Task: estimate the HSE result for Ca substituting for Mg (site 2 of 2) in clinopyroxene MgGeO3 (C2/c) (1 in 8).
Answer: calculated largest energy gap near the Fermi level 4.640 eV and calculated gap between the highest occupied and lowest unoccupied levels 4.640 eV
Experiment gives undoped MgGeO3 (Pbca) an optical gap of 5.68 eV (polycrystal, 295 K, diffuse reflectance).

Q: What does r²SCAN give for the Mg_Mn defect in Mn2Al (I4/mmm) (1 in 18) (remark: doubtful: the average over energy may be far from the value at the Fermi level itself, and can even change the other way)?
A: The D(E) averaged from about 0.4 eV below to about 0.4 eV above E_F is 0.817 states/eV per atom.

Q: What does GGA-PBEsol give for Co3PdNi2 (P-6m2)?
A: The B_0 is 225 GPa.

Task: estimate the r2SCAN+D4 result for the O_As defect (site 1 of 7) in In3Al4As7 (Cm) (1 in 21) (remark: doubtful: the moment doesn't fit the electron count, so bands are partly filled on this k-mesh).
Answer: calculated gap between the highest occupied and lowest unoccupied levels 0.000 eV